Computed values

According to r²SCAN, LiKSSe4 (I-4) has a heat of formation of -0.37 eV atom⁻¹. According to G0W0+BSE, ZrGeO4 (I41md) has a refractive index at 589 nm including excitonic effects of 2.082. According to HSE06, Al2BNP2 (Cm) has a calculated lowest direct band-gap energy E_dir of 1.041 eV and a direction-averaged hole mass mh (harmonic mean) of 0.383 m₀. According to r²SCAN, Ta4ZnC2P (P-6m2) has a heat of formation of -0.66 eV atom⁻¹. According to r²SCAN, copper monoxide (P42/mmc) (uniaxial strain ∥ [001]: +2.4%, transverse dimensions constant) has an average nearest-neighbour interatomic distance of 1.953 Å, a smallest first-neighbour distance of oxygen of 1.953 Å and a distance from O to its farthest first-shell neighbor of 1.953 Å. At the PBEsol level, YScIn2N4 (P4mm) shows a bulk modulus K of 178 GPa. According to HSE06, NiAs-type magnesium selenide (ε_biax = +1.5% in the (0001) plane, all other strains zero) has a calculated lowest direct band-gap energy E_dir of 3.206 eV, a strain energy per atom of 4.731 meV atom⁻¹ and a mean in-plane stress (negative in compression) of 2.343 GPa. Measurements on unstrained MgSe (zinc blende, F-43m) find a band gap of 4.05 eV (300 K). According to r²SCAN+D3(BJ), CdI2-type hafnium(IV) telluride (remark: without LO-TO splitting) has a top zone-centre optical mode of 182 cm^-1. At the HSE06 level, CoPt2Ni (P4/mmm) (remark: doubtful: the run may have ended in a false, metastable or unconverged electronic or spin state) shows a net spin moment of 1.09 μ_B/atom. According to LDA, RuWN (Imma) has a near-Fermi-level density of states (DOS, window half-width ≈ 0.2 eV) of 0.637 states/eV per atom. At the HSE06 level, Hf2SiN4 (P-3m1) shows a calculated electronic band gap of 0.31 eV. At the BLYP level, T-yttrium orthoniobate (under biaxial strain of +0.8% in the (001) plane) shows a calculated lowest direct band-gap energy E_dir of 3.973 eV. In experiments on unstrained YNbO4 (C2/c), the optical gap is 4.3 eV (luminescence excitation spectrum). According to r²SCAN, CaCl4 (P-1) has a lattice parameter a of 5.189 Å, a unit-cell edge length b of 7.539 Å, a length of lattice vector c of 7.692 Å, a volumetric mass density of 2.273 g/cm^3, an average nearest-neighbour interatomic distance of 2.470 Å and a ⟨dNN⟩ for Cl of 2.406 Å. According to SevenNet-0 (machine-learned potential), TiW2N3 (Cm) has a heat of formation of -0.68 eV atom⁻¹. According to optB88-vdW, Ti4ZnInP2 (P-6m2) has an atomic volume of 17.6 Å³/atom. At the r²SCAN level, CoSnCl5F (P1) (at 0.5 GPa) shows an atomic volume of 21.2 Å³/atom. At the r²SCAN level, tellurium (P3121) (-0.5% uniaxial deformation along [0001]) (remark: without LO-TO splitting) shows a top zone-centre optical mode of 145 cm^-1. When unstrained Te (P3221) is measured, the highest zone-centre phonon is 142 cm⁻¹ (Raman). According to r²SCAN, HfTaNbC3 (Imm2) (-1% uniaxial strain along [100]) has a distance from Ta to its farthest first-shell neighbor of 2.265 Å and a ⟨ε⊥⟩ of 0.218 %. According to PBEsol, Al3NAs2 (I-4m2) (-0.75% uniaxial deformation along [110]) has a calculated electronic band gap of 0.15 eV. According to r²SCAN+SOC, La3SbBiAs (C2/c) (at 2 GPa) has an atomic volume of 32.8 Å³/atom. At the r²SCAN level, ditantalum silicide (P-3m1) (ε_biax = -3% in the (10-10) plane, all other strains zero) (remark: without LO-TO splitting) shows a top zone-centre optical mode of 470 cm^-1. According to LDA, Zr2TiS2Se4 (P3m1) (remark: doubtful: it includes the strain energy of another functional's geometry) has a heat of formation of -1.35 eV atom⁻¹. At the SevenNet-0 (machine-learned potential) level, Mn2CSb (P63/mmc) (remark: doubtful: it relaxed to a cell whose proportions differ from the given one's by over 8%; without LO-TO splitting) shows a top zone-centre optical mode of 459 cm^-1. According to PBEsol, ordered Cd0.75Zn0.25S0.125Se0.875 (P3m1) (ε_biax = +4.5% in the (0001) plane, all other strains zero) has a calculated electronic band gap of 0.49 eV.